{"formula": "fluorite PrO2", "sg": "Fm-3m", "case": "at 8 GPa", "xc": "DFT-LDA", "magnetic moment per atom [μB/atom]": 0.33}
{"formula": "GeSnO4", "sg": "P21/c", "case": "+1.6% biaxial strain in the (001) plane", "xc": "HSE06@PBE", "calculated bandgap energy [eV]": 2.32}
{"formula": "NbVN₂", "sg": "#174", "xc": "DFT (PBE)", "DOS near EF (about ±0.4 eV) [states/eV per atom]": 0.175}
{"formula": "ordered LiGa₀.₅Al₀.₅O₂", "sg": "#12", "xc": "SevenNet-l3i5 (machine-learned potential)", "remark": "without LO-TO splitting", "highest Γ-point phonon frequency [cm⁻¹]": 602}
{"formula": "Zn2STe", "sg": "P3m1", "xc": "PET-MAD-S 1.6 (machine-learned potential)", "lowest Γ-point phonon frequency excluding acoustic modes (imaginary reported as negative) [cm⁻¹]": 57.42}
{"formula": "Ba₃BPO₃", "sg": "#194", "case": "+2% biaxial strain in the (0001) plane", "xc": "DFT (r2SCAN)", "volume per atom [Å3/atom]": 22.9, "experimental value": "unstrained Ba3BPO3 (P63/mmc): volume = 22.13 Å³/atom (diffraction)"}
{"formula": "ordered Sc₀.₅Ga₀.₂₅Al₀.₂₅N", "sg": "#44", "case": "+0.5% uniaxial strain along [010]", "xc": "DFT (PBEsol)", "a [angstrom]": 4.356, "b lattice parameter [angstrom]": 4.392, "c-axis length [angstrom]": 17.07, "crystallographic density Dx [g/cm^3]": 4.934, "mean nearest-neighbour distance [angstrom]": 2.080, "smallest first-neighbour distance of scandium [angstrom]": 2.089}
{"formula": "TiV₂WN₄", "sg": "#25", "xc": "WC", "DOS near EF (about ±0.2 eV) [states/eV per atom]": 0.151}
{"formula": "B2 YRh", "xc": "PW91", "remark": "without LO-TO splitting", "highest Γ-point phonon frequency [cm⁻¹]": 149}
{"formula": "La₂Y₂N₃F₃", "sg": "#6", "case": "-0.8% uniaxial strain along [001]", "xc": "DFT (PBE)", "calculated bandgap energy [eV]": 1.97}
{"formula": "AlTaO₄", "sg": "#60", "case": "+1.6% biaxial strain in the (010) plane, other dimensions held", "xc": "MACE-MPA-0 (machine-learned potential)", "remark": "without LO-TO splitting", "highest Γ-point phonon frequency [cm⁻¹]": 779}
{"formula": "Si6GeSn5", "sg": "P3m1", "case": "-1% biaxial strain in the (0001) plane", "xc": "DFT (PBEsol)", "volume per atom [Å3/atom]": 26.4}
{"formula": "GaPO4", "sg": "I-4", "xc": "DFT (r2SCAN)", "ΔEf [eV per atom]": -2.31, "experimental value": "GaPO4 (trigonal, P3121): formation enthalpy = -1413 kJ/mol"}
{"formula": "Ti₂CrN₃", "sg": "#164", "case": "+2.25% shear strain between [1-100] and [0001]", "xc": "DFT (r2SCAN)", "mean nearest-neighbour distance [angstrom]": 2.086, "smallest first-neighbour distance of titanium [angstrom]": 2.097, "longest Ti–neighbour distance in the first coordination sphere [angstrom]": 2.165}
{"formula": "ordered Sn₀.₂Ge₀.₄Si₀.₄", "sg": "#8", "case": "-2% biaxial strain in the (100) plane", "xc": "GFN1-xTB (tight binding)", "E_strain [meV per atom]": 8.015, "⟨σ∥⟩ (tension positive) [GPa]": -2.620}
{"formula": "LuBiAl2O6", "sg": "Fm-3m", "case": "at 9 GPa", "xc": "DFT (PBE)", "volume per atom [Å3/atom]": 10.1}
{"formula": "CoPt₂NiAl₄", "sg": "#38", "case": "+4.5% biaxial strain in the (001) plane, other dimensions held", "xc": "DFT (PBEsol)", "mean nearest-neighbour distance [angstrom]": 2.539, "smallest first-neighbour distance of aluminum [angstrom]": 2.509, "longest Al–neighbour distance in the first coordination sphere [angstrom]": 3.200}
{"formula": "K₂CuBiCl₆", "sg": "#225", "xc": "DFT (PBEsol)", "calculated bandgap energy [eV]": 0.84}
{"formula": "Fe₂Ir₃PdNi₂", "sg": "#25", "xc": "PET-OMat-S (machine-learned potential)", "remark": "not the ground state", "VRH shear modulus G [GPa]": 107.8, "polycrystalline Young's modulus (Hill) [GPa]": 267.2, "isotropic Poisson ratio (VRH)": 0.239, "aggregate compressional wave velocity VP [km s⁻¹]": 4.665, "isotropic aggregate VS [km s⁻¹]": 2.731, "Debye temperature ΘD from the average sound velocity [K]": 382.4}
{"formula": "K₄CdP₂", "sg": "#166", "case": "-1.6% uniaxial strain along [11-20]", "xc": "HSE06@PBE", "calculated minimum direct energy gap [eV]": 1.547}
{"formula": "ordered Sn₀.₂Si₀.₈", "sg": "#160", "case": "+2.4% biaxial strain in the (0001) plane", "xc": "DFT (PBEsol)", "a [angstrom]": 4.088, "c-axis length [angstrom]": 48.63, "crystallographic density Dx [g/cm^3]": 3.271, "mean nearest-neighbour distance [angstrom]": 2.409, "smallest first-neighbour distance of tin [angstrom]": 2.542, "longest Sn–neighbour distance in the first coordination sphere [angstrom]": 2.598}
{"formula": "ordered W₀.₅Mo₀.₅Se₂", "sg": "#187", "case": "+2.4% shear strain between [1-100] and [11-20]", "xc": "GW (G0W0 from PBEsol)", "calculated bandgap energy [eV]": 1.14, "experimental value": "W0.5Mo0.5Se2 (monolayer, P63/mmc): optical gap = 1.57 eV (monolayer, 300 K, photoluminescence)"}
{"formula": "ordered Ba₀.₅Sr₀.₅ZrO₃", "sg": "#38", "case": "+3.38% shear strain between [100] and [010]", "xc": "rigid-ion Morse (force field)", "remark": "doubtful", "E_strain [meV per atom]": 3.935, "shear stress [GPa]": 2.561}
{"formula": "ordered GaP₀.₅As₀.₅", "sg": "#25", "xc": "SevenNet-l3i5 (machine-learned potential)", "total energy minus that of the Pm configuration in which 56% of pairs are unlike [meV per atom]": -0.740}
{"formula": "ordered InGa₀.₅Al₀.₅Se₃", "sg": "#146", "case": "+0.75% uniaxial strain along [0001]", "xc": "DFT (PBEsol)", "E_strain [meV per atom]": 0.327, "uniaxial stress (tension positive) [GPa]": 0.645}
{"formula": "RuIr2Co2", "sg": "I4/mmm", "xc": "r2SCAN+rVV10", "remark": "doubtful: it includes the strain energy of another functional's geometry", "ΔEf [eV per atom]": 0.03}
{"formula": "NaHZnSiO₄", "sg": "#19", "xc": "PET-OMAD-S (machine-learned potential)", "volume per atom [Å3/atom]": 11.6}
{"formula": "NiCu₄", "sg": "#12", "case": "-1.5% biaxial strain in the (001) plane", "xc": "EAM (force field)", "volume per atom [Å3/atom]": 11.5}
{"formula": "ordered BaZr₀.₅Ti₀.₅O₃", "sg": "#25", "case": "at 6 GPa", "xc": "DFT (PBE)", "calculated bandgap energy [eV]": 2.39, "experimental value": "BaZr0.5Ti0.5O3 (alloy, Pm-3m) at ambient pressure: band gap = 3.3 eV (diffuse reflectance)"}
{"formula": "InGaAlAs₃", "sg": "#44", "xc": "DFT-LDA", "mh* (harmonic average over directions) [m_0]": 0.088}
{"formula": "BaCdAsF", "sg": "#129", "xc": "DFT-LDA", "remark": "doubtful", "average ε∞": 8.625, "orientationally averaged refractive index in the long-wavelength limit": 2.937}
{"formula": "ordered Mg₀.₇₅Zn₀.₂₅S", "sg": "#221", "case": "-2.25% biaxial strain in the (001) plane", "xc": "PET-OMAD-S+D3(BJ) (machine-learned potential)", "lowest Γ-point phonon frequency excluding acoustic modes (imaginary reported as negative) [cm⁻¹]": 42.50}